Calculated properties

## KCrP in P4/nmm, no spin
r2SCAN+rVV10 results
average volume per atom: 24 Å³ per atom

## RhTi4Se8 in P-3m1
r2SCAN meta-GGA results
average volume per atom: 21 Å³ per atom

## BaLa3Cu2N4 in Amm2
r2SCAN meta-GGA results
average volume per atom: 18 Å³ per atom

## Pt2FeAl in Pmmn
r2SCAN meta-GGA results
average volume per atom: 14 Å³ per atom

## cubic Dy2O3
DFT-LDA results
average volume per atom: 14 Å³ per atom
experimental value: volume = 15.01 Å³/atom (diffraction)

## K2InCr2HfSe8 in C2/m
r2SCAN meta-GGA results
average volume per atom: 28 Å³ per atom

## TiW3 in Fm-3m
r2SCAN meta-GGA results
average volume per atom: 16 Å³ per atom

## Ti2GeSi3 in Amm2
r2SCAN meta-GGA results
average volume per atom: 15 Å³ per atom

## paraelectric BaAl2O4
r2SCAN+rVV10 results
average volume per atom: 15 Å³ per atom
experimental value: volume = 14.82 Å³/atom (diffraction)

## K2MgSnO4 in P2/c
HSE06 hybrid DFT results
average volume per atom: 13 Å³ per atom

## ScVC2 in P6_3/mmc
r2SCAN meta-GGA results
average volume per atom: 11 Å³ per atom

## Zn3Be8InTe12 in P1
r2SCANh results
average volume per atom: 25 Å³ per atom

## Mg3Ga6As8 in P-42m
r2SCAN meta-GGA results
average volume per atom: 23 Å³ per atom

## Li3InO3 in R-3c
r2SCAN+rVV10 results
average volume per atom: 11 Å³ per atom
experimental value: Li3InO3 (P-3c1): volume = 9.91 Å³/atom (diffraction)

## Ir6In3SbS4 in P2/m
HSE06 hybrid DFT results
average volume per atom: 18 Å³ per atom

## ZrGe in Fm-3m, spin polarization neglected
r2SCAN meta-GGA results
average volume per atom: 20 Å³ per atom

## GeSi2O6 in P32
r2SCAN meta-GGA results
average volume per atom: 13 Å³ per atom

## Rb2CaSbO3F3 in R3m
r2SCAN meta-GGA results
average volume per atom: 16 Å³ per atom

## MoHgB in Imma
r2SCAN meta-GGA results
average volume per atom: 14 Å³ per atom

## LiCo2Ni6Ga9As2 in P2/m
DFT (PBEsol) results
average volume per atom: 13 Å³ per atom

## PtTe in P4_2/mmc
r2SCAN+rVV10 results
average volume per atom: 26 Å³ per atom
experimental value: PtTe (P63/mmc): volume = 19.93 Å³/atom (diffraction)

## Nb4N5 in I-4m2
r2SCAN meta-GGA results
average volume per atom: 11 Å³ per atom
experimental value: Nb4N5 (I4/m): volume = 11.28 Å³/atom (diffraction)

## umangite (Cu3Se2)
r2SCAN meta-GGA results
average volume per atom: 17 Å³ per atom
experimental value: volume = 17.54 Å³/atom (diffraction)

## Ag6Mo2O9 in R-3m
r2SCAN meta-GGA results
average volume per atom: 15 Å³ per atom